Experimentally, the (110) surface of InP (F-43m) has a surface energy of 0.86 J/m² (single crystal, (110) face, indentation bend fracture). a zinc blende InP(110) slab (F$\bar{4}$3m) (12.6 Å thick film) was studied in PBEsol+D3 (remark: doubtful: it includes the strain energy of another functional's geometry), where its surface energy σ equals 0.83 J/m². Experiment gives Ag1 Hf1 Rb1 Te3 (P21/m) a volume of 31.51 Å³/atom (diffraction). monoclinic Ag1 Hf1 Rb1 Te3 (P2$_1$/m) was studied in PET-MAD-S 1.6 (machine-learned potential), where its cell volume per atom equals 32.9 Å³ per atom. Within r2SCAN0, substitutional Si on the Al site (site 3 of 3) in tetragonal Al7 As8 Ga1 (P$\bar{4}$m2) (site fraction 1/14) is found to have a calculated occupied-unoccupied gap of 0.000 eV. Experimentally, ZnO (P63mc) has a band gap of 3.4 eV. Within r2SCANh+D4, wurtzite ZnO is found to have a calculated smallest valence-to-conduction band gap at the same k-point of 2.059 eV. Within r²SCAN, a 2D form of Hf1 Pt1 S4 is found to have an E$_{vac}$ − E$_{CBM}$ of 5.17 eV. A 2D form of Mo2 S3 Te1 was studied in r²SCAN (remark: doubtful), where its E$_{vac}$ − E$_{CBM}$ equals 4.59 eV. Within PBEsol, Al6AgAu (P4/mmm) is found to have a calculated electronic band gap of 0.00 eV. Within HSE06@PBE, a monoclinic Br4 In1 Rb1(010) slab (P2$_1$/c) (7.2 Å thick film) is found to have a calculated electronic band gap of 3.81 eV.